Calculated properties

| Compound | Space group | Case | lab value | Method | Remark | Result |
|---|---|---|---|---|---|---|
| Ag1 Cd1 Ge1 Na1 O4 | I-4, No. 82 | - | - | r²SCAN | - | ρ_calc 5.386 g/cm³; mean nearest-neighbour distance 1.953 Å; a 4.753 Å; unit cell dimension c 10.37 Å; average distance from the Ge site to its 4 nearest neighbors 1.765 Å |
| Cl3 Ga1 I2 Na4 | Cm, No. 8 | - | - | r²SCAN | - | ρ_calc 3.141 g/cm³; mean nearest-neighbour distance 2.905 Å; a 14.18 Å; lattice parameter b 4.252 Å; unit cell dimension c 10.50 Å; interaxial angle β in the conventional cell 119.4 degrees |
| Cs2AgScCl6 | Fm-3m | - | a = 10.452 Å (elpasolite (cubic K2NaAlF6 type), powder X-ray diffraction) | r²SCAN | - | ρ_calc 3.660 g/cm³; mean nearest-neighbour distance 2.763 Å; a 10.46 Å; average distance from the Sc site to its 6 nearest neighbors 2.499 Å |
| Sr1 Tl1 | Pm-3m, No. 221 | - | a = 4.02 Å (B2) | GGA-PBEsol | - | ρ_calc 7.447 g/cm³; mean nearest-neighbour distance 3.484 Å; a 4.023 Å; average distance from the Sr site to its 8 nearest neighbors 3.484 Å |
| Ga2 K1 Rb1 Te4 | I422, No. 97 | - | - | HSE06 | - | ρ_calc 4.718 g/cm³; mean nearest-neighbour distance 2.874 Å; a 8.792 Å; unit cell dimension c 7.052 Å; average distance from Rb to its 10 nearest neighbors 3.702 Å; average distance from K to its 10 nearest neighbors 3.702 Å |
| BaSnF6 | Fm-3m | -0.8% biaxial strain in the (001) plane | - | r²SCAN | - | ρ_calc 3.289 g/cm³; mean nearest-neighbour distance 2.042 Å; distance from barium to the closest atom in its first coordination shell 2.557 Å; longest center-to-vertex distance in the Ba coordination polyhedron 2.594 Å; ε_zz (z normal to the (001) plane) 0.140 % |
| MgZn3S4 | P-43m | -1.5% biaxial strain in the (001) plane | - | r²SCAN | - | ρ_calc 3.612 g/cm³; mean nearest-neighbour distance 2.343 Å; distance from sulfur to the closest atom in its first coordination shell 2.333 Å; longest center-to-vertex distance in the S coordination polyhedron 2.409 Å; ε_zz (z normal to the (001) plane) 1.827 % |
| Al1 Rh1 Sr2 | R3m, No. 160 | - | - | r²SCAN | - | ρ_calc 3.812 g/cm³; mean nearest-neighbour distance 2.884 Å; a 4.269 Å; unit cell dimension c 25.27 Å; average distance from the Rh site to its 3 nearest neighbors 2.465 Å |
| LaZrCo2Sn2 | P-3m1 | - | - | r²SCAN | - | ρ_calc 7.675 g/cm³; mean nearest-neighbour distance 2.719 Å; a 4.360 Å; unit cell dimension c 7.694 Å; average distance from the Sn site to its 4 nearest neighbors 2.663 Å |
| TiNbCoAl5 | P4/mmm | - | - | r²SCAN | - | ρ_calc 4.644 g/cm³; mean nearest-neighbour distance 2.666 Å; a 3.770 Å; unit cell dimension c 8.419 Å; average distance from the Co site to its 12 nearest neighbors 2.723 Å |
| Ga1 Ir2 Mo1 | P4/mmm, No. 123 | - | - | GGA-PBEsol | - | ρ_calc 16.16 g/cm³; mean nearest-neighbour distance 2.652 Å; a 2.814 Å; unit cell dimension c 7.141 Å; average distance from the Mo site to its 12 nearest neighbors 2.750 Å |
| fluorite-type lutetium dihydride | - | - | density 9.22 g/cm³ (fluorite), a = 5.036 Å (face-centred cubic (fluorite type), powder, X-ray diffraction refinement) | r²SCAN | - | ρ_calc 9.447 g/cm³; mean nearest-neighbour distance 2.162 Å; a 4.993 Å; average distance from Lu to its 8 nearest neighbors 2.162 Å |
| Hf2VCN2 | Cm | - | - | GGA-PBEsol | - | ρ_calc 11.27 g/cm³; mean nearest-neighbour distance 2.142 Å; a 7.629 Å; lattice parameter b 3.027 Å; unit cell dimension c 5.901 Å; interaxial angle β in the conventional cell 104.3 degrees |
| Hf1 Pt1 S4 | P-3m1, No. 164 | - | - | r2SCAN+D3(BJ) | - | ρ_calc 6.756 g/cm³; mean nearest-neighbour distance 2.462 Å; a 3.580 Å; unit cell dimension c 11.11 Å; average distance from the Pt site to its 6 nearest neighbors 2.395 Å |
| Al1 Ge1 V6 | Pm-3, No. 200 | - | - | r²SCAN | - | ρ_calc 6.243 g/cm³; mean nearest-neighbour distance 2.449 Å; a 4.759 Å; average distance from the V site to its 14 nearest neighbors 2.765 Å |
| CoNiTe4 | P21/c | - | - | r²SCAN | - | ρ_calc 8.178 g/cm³; mean nearest-neighbour distance 2.587 Å; a 6.357 Å; lattice parameter b 6.336 Å; unit cell dimension c 6.333 Å; interaxial angle β in the conventional cell 90.79 degrees |
| Au2 Ba1 Cd1 Ga1 | I-4m2, No. 119 | - | - | r²SCAN | - | ρ_calc 9.623 g/cm³; mean nearest-neighbour distance 2.904 Å; a 4.563 Å; average distance from the Cd site to its 4 nearest neighbors 2.749 Å |
| Cd3 Se4 Te1 Zn2 | Cm, No. 8 | - | - | r²SCAN | - | ρ_calc 5.525 g/cm³; mean nearest-neighbour distance 2.542 Å; a 22.05 Å; lattice parameter b 4.258 Å; unit cell dimension c 6.066 Å; interaxial angle β in the conventional cell 105.8 degrees |
| Al3 Co2 W1 | P4/mmm, No. 123 | - | - | r²SCAN | - | ρ_calc 8.445 g/cm³; mean nearest-neighbour distance 2.487 Å; a 2.788 Å; unit cell dimension c 9.677 Å; average distance from the W site to its 8 nearest neighbors 2.791 Å |
| Cl3 F1 Nb1 Rb2 | Immm, No. 71 | - | - | r²SCAN | - | ρ_calc 3.635 g/cm³; mean nearest-neighbour distance 2.640 Å; a 4.308 Å; lattice parameter b 4.945 Å; unit cell dimension c 16.69 Å |
| Mg2Sc6Fe3Co | I4mm | - | - | r²SCAN | - | ρ_calc 4.232 g/cm³; mean nearest-neighbour distance 2.731 Å; a 4.441 Å; unit cell dimension c 21.68 Å; average distance from Co to its 8 nearest neighbors 2.694 Å; average distance from Fe to its 8 nearest neighbors 2.683 Å |
| As1 Mg1 Te1 | Pmn21, No. 31 | - | - | r²SCAN | - | ρ_calc 4.868 g/cm³; mean nearest-neighbour distance 2.579 Å; a 3.732 Å; lattice parameter b 5.888 Å; unit cell dimension c 7.041 Å; average distance from the Mg site to its 6 nearest neighbors 2.863 Å |
| AgHg2InSe2S2 | Cm | - | - | r²SCAN | - | ρ_calc 6.510 g/cm³; mean nearest-neighbour distance 2.553 Å; a 15.59 Å; lattice parameter b 4.248 Å; unit cell dimension c 7.306 Å; interaxial angle β in the conventional cell 116.9 degrees |
| S1 Te7 Ti4 | P3m1, No. 156 | - | - | rVV10 | - | ρ_calc 5.643 g/cm³; mean nearest-neighbour distance 2.763 Å; a 3.751 Å; unit cell dimension c 26.97 Å; average distance from the Ti site to its 6 nearest neighbors 2.780 Å |
| K2GaH5 | P4/mmm | - | - | r²SCAN | - | ρ_calc 2.078 g/cm³; mean nearest-neighbour distance 2.004 Å; a 5.783 Å; unit cell dimension c 3.655 Å; average distance from the Ga site to its 6 nearest neighbors 1.768 Å |
| AuZnIn | F-43m | - | - | r²SCAN | - | ρ_calc 10.02 g/cm³; mean nearest-neighbour distance 2.728 Å; a 6.301 Å; average distance from the Au site to its 8 nearest neighbors 2.728 Å |
| Be2ZnCdSe4 | Pc | - | - | r²SCAN | - | ρ_calc 5.059 g/cm³; mean nearest-neighbour distance 2.315 Å; a 6.404 Å; lattice parameter b 6.693 Å; unit cell dimension c 10.12 Å; interaxial angle β in the conventional cell 129.2 degrees |
| C1 N4 Ta3 Zr2 | P3m1, No. 156 | - | - | r²SCAN | - | ρ_calc 11.46 g/cm³; mean nearest-neighbour distance 2.235 Å; a 3.024 Å; unit cell dimension c 14.51 Å; average distance from the Zr site to its 6 nearest neighbors 2.333 Å |
| Al1 Fe2 Mo1 | Fm-3m, No. 225 | - | - | r²SCAN | not the ground state; doubtful | ρ_calc 7.496 g/cm³; mean nearest-neighbour distance 2.565 Å; a 5.924 Å; average distance from the Fe site to its 8 nearest neighbors 2.565 Å |
| B2 Br2 O3 Sn1 | P31m, No. 157 | - | - | r2SCAN+rVV10 | - | ρ_calc 4.419 g/cm³; mean nearest-neighbour distance 1.951 Å; a 4.850 Å; unit cell dimension c 6.421 Å; d_avg (Br site to first-shell neighbours) 2.800 Å |
| ZnCdTe2 | P3m1 | - | - | rVV10 | - | ρ_calc 5.062 g/cm³; mean nearest-neighbour distance 2.723 Å; a 4.496 Å; unit cell dimension c 16.22 Å; average distance from the Zn site to its 3 nearest neighbors 2.660 Å |
| Cd1 Li2 Se4 Si1 | I-42m, No. 121 | - | - | r²SCAN | - | ρ_calc 4.088 g/cm³; mean nearest-neighbour distance 2.392 Å; a 5.752 Å; unit cell dimension c 11.55 Å; average distance from the Li site to its 4 nearest neighbors 2.522 Å |